Calculated properties

At the LDA level, WMoS₄ [P6̄m2] (+1% (0001) biaxial strain) shows a calculated band gap of 0.72 eV. When unstrained WMoS4 (alloy, P63/mmc) is measured, the band gap is 1.4 eV (photoluminescence at ambient conditions).
According to RPBE, MgHfOs2C4 [P4mm] has a calculated band gap of 0.00 eV.
At the HSE06 level, BaSrO2 [R-3m] shows a calculated band gap of 0.00 eV.
According to PBE, wurtzite copper monochloride has a calculated band gap of 0.56 eV. In the lab, CuCl (γ) shows a band gap of 3.4 eV (direct).
According to RPBE, InAl₃N₄ [P3m1] has a calculated band gap of 1.56 eV.
According to PBEsol+D3, Sb₄S₃Se₃ [Pmc2₁] (+3.6% [001] uniaxial strain, lateral dimensions fixed) has a calculated band gap of 0.80 eV. Experiment gives Sb4S3Se3 (alloy, Pnma) a band gap of 1.33 eV (nanostructure, optical absorption).
At the HSE06@PBE level, tetragonal scheelite KO₄I shows a calculated band gap of 4.45 eV.
According to HSE06@PBE, cubic antiperovskite Na₃OI (-1.2% (001) biaxial strain) has a calculated band gap of 3.54 eV.
According to LDA, Au₂Zn [Fd3̄m] has a calculated band gap of 0.00 eV.
At the PBE0@PBE level, Cs4F2ICl [P4/mnc] shows a calculated band gap of 5.72 eV.
According to PBE, TiMo [Cmmm] (+1% biaxial strain in (001), no Poisson relaxation) has a calculated band gap of 0.00 eV.
At the LAK level, brookite titanium(IV) oxide (sheared by +1.8% between the [010] and [001] axes) shows a calculated band gap of 2.83 eV. In experiments on unstrained TiO2 (brookite, Pbca), the band gap is 3.0 eV.
At the revPBE level, GeTi₃O₈ [Pmmm] (same cell size and shape as HfTi₃O₈) shows a calculated band gap of 1.19 eV.
According to HSE06@PBE, HfZrSe₄ [Pmmn] has a calculated band gap of 1.15 eV.
According to PBE, Hf₃TiN₄ [Pm3̄m] (same cell size and shape as Hf₃ZrN₄) has a calculated band gap of 0.00 eV.
According to PBE, L10 NiFe [P4/mmm] (+1% biaxial strain in the (110) plane) has a calculated band gap of 0.00 eV.